DFT results

r2SCAN meta-GGA run on PdPtSeTe (Pmm2, No. 25) finished: calculated bandgap energy = 0.00 eV
DFT-LDA run on Ge4SSe2Te (Pm) (remark: doubtful: it includes the strain energy of another functional's geometry) finished: ΔHf = -0.22 eV per atom
HSE06@PBE run on perovskite SrTaNO2 (I4/mcm, No. 140) finished: calculated bandgap energy = 2.25 eV [measured: optical gap 2.1 eV (perovskite, powder, 298 K, diffuse reflectance onset)]
GGA-PBE run on ZnSiN2 (P3m1) finished: frequency of the lowest Γ-point optical mode (negative values denote imaginary frequencies) = 164.1 1/cm
GGA-PBEsol run on ordered InP0.5As0.5 (I-42d, No. 122) (remark: doubtful: the gap is so narrow that the bands may be crossed or inverted) finished: calculated Eg^dir = 0.082 eV
GGA-PBEsol run on potassium hexabromoselenate(IV) (Fm-3m, No. 225) finished: V/N = 30.8 Å³ per atom [measured: volume 30.91 Å³/atom (diffraction)]
PBE+D3(BJ) run on GaB3N3P (Cm, No. 8) finished: lattice constant a = 13.84 Å, unit-cell parameter b = 2.803 Å, lattice parameter c = 5.043 Å, ρ = 3.185 g/cm3, avg. NN distance rNN = 1.552 Å, conventional-cell β = 111.0 deg
GGA-PBE run on TiHfCN (R3m) finished: DOS within ~0.2 eV of EF = 0.295 states/eV per atom, avg. Fermi velocity vF = 6.634 10⁵ m/s
HSE06 hybrid DFT run on scandium sesquioxide (R-3c, No. 167) finished: calculated bandgap energy = 6.06 eV [measured: Sc2O3 (Ia-3): band gap 5.7 eV]
r2SCAN meta-GGA run on Cu2NiTe3 (P-6m2, No. 187) (remark: doubtful: it includes the strain energy of another functional's geometry) finished: ΔHf = 0.00 eV per atom
GGA-PBE run on Sc4GeO8 (C2/m, No. 12) finished: ρ = 3.942 g/cm3, avg. NN distance rNN = 1.990 Å, lattice constant a = 12.27 Å, unit-cell parameter b = 3.124 Å, lattice parameter c = 10.03 Å, conventional-cell β = 123.5 deg
GFN1-xTB (tight binding) run on W2Mo2S3Se5 (Cm), +2% biaxial strain in the (100) plane, other dimensions held finished: calculated Eg^dir = 1.285 eV
GGA-PBE run on Ta2Co3Sb4 (P63/mmc) finished: magnetization M = 0.52 Bohr magnetons per atom
PBE0@PBE run on lithium bismuthate (R-3c, No. 167) finished: calculated Eg^dir = 2.148 eV [measured: LiBiO3 (Pccn): optical gap 1.7 eV (diffuse reflectance)]
GGA-PBE run on CoNiSi (F-43m, No. 216) finished: V/N = 12.9 Å³ per atom
PET-OMat-S (machine-learned potential) run on Ta5TiC3N3 (Imm2) (remark: without LO-TO splitting) finished: top zone-centre optical mode = 758 1/cm
GGA-PBEsol run on cubic calcium ruthenium trioxide finished: ρ = 5.418 g/cm3, avg. NN distance rNN = 2.095 Å, lattice constant a = 3.870 Å, mean distance between the calcium site and the 12 closest atoms = 2.737 Å
GGA-PBE run on GeBi2Te4 (I-4m2, No. 119) finished: lattice constant a = 6.230 Å, lattice parameter c = 12.27 Å, ρ = 6.979 g/cm3, avg. NN distance rNN = 3.056 Å [measured: GeBi2Te4 (hexagonal, R-3m): density 7.54 g/cm³ (experimental density)]
PBE+D3 run on BaMgC2O6 (R-3m), +2.25% biaxial strain in the (10-10) plane finished: calculated Eg^dir = 4.155 eV
GGA-PBEsol run on barium aluminum niobate (P4/mmm, No. 123) finished: ρ = 6.424 g/cm3, avg. NN distance rNN = 2.125 Å, lattice constant a = 3.993 Å, lattice parameter c = 7.952 Å, mean distance between the aluminum site and the 6 closest atoms = 2.002 Å
GLLB-SC run on ordered Ge0.5Si0.5C (P-4m2, No. 115), -0.75% biaxial strain parallel to (001) finished: direction-averaged hole mass mh (harmonic mean) = 0.419 m₀
GGA-PBEsol run on Pt3Zn3Sn2 (P-6m2), -1.5% biaxial strain in the (0001) plane finished: lattice constant a = 5.968 Å, lattice parameter c = 4.220 Å, ρ = 13.00 g/cm3, avg. NN distance rNN = 2.695 Å, shortest bond length from Sn to its first coordination sphere = 2.752 Å, first-shell Sn bond distance (max.) = 2.988 Å
PET-MAD-S 1.6 (machine-learned potential) run on TiSSe, 2D form finished: mean 2D Young's modulus = 64.82 N/m
GGA-PBEsol run on A15 Nb3Pt (Pm-3n), -1% uniaxial strain along [110] finished: DOS within ~0.2 eV of EF = 1.201 states/eV per atom, strain energy Es = 1.227 meV/atom, σ (uniaxial, tension positive) = -2.150 GPa
DFT-LDA run on CuInSSe (I212121), -3% biaxial strain in the (001) plane finished: V/N = 21.3 Å³ per atom
GGA-PBEsol run on α-caesium lead triiodide finished: direction-averaged hole mass mh (harmonic mean) = 0.115 m₀
DFT-LDA run on ordered AlAs0.5Sb0.5 (R3m, No. 160), +0.8% biaxial strain parallel to (10-10) finished: calculated Eg^dir = 0.483 eV
HSE06 hybrid DFT run on hexagonal tungsten silicide finished: calculated Eg^dir = 1.169 eV
DFT-LDA run on Ge2SbGaTe5 (P3m1, No. 156), (0001)-plane biaxial strain: +1.5%, cell clamped out of plane finished: DOS within ~0.2 eV of EF = 0.249 states/eV per atom, strain energy Es = 4.244 meV/atom, mean biaxial stress (tension positive) = 1.630 GPa
DFT-LDA run on Ga5N2As3 (Imm2) finished: V/N = 17.2 Å³ per atom
r2SCAN meta-GGA run on wurtzite carborundum (remark: doubtful: it includes the strain energy of another functional's geometry) finished: relative energy vs. the R3m polymorph = 4.06 meV/atom
GGA-PBE run on Sn4Ge3 (C2/m, No. 12) finished: calculated bandgap energy = 0.00 eV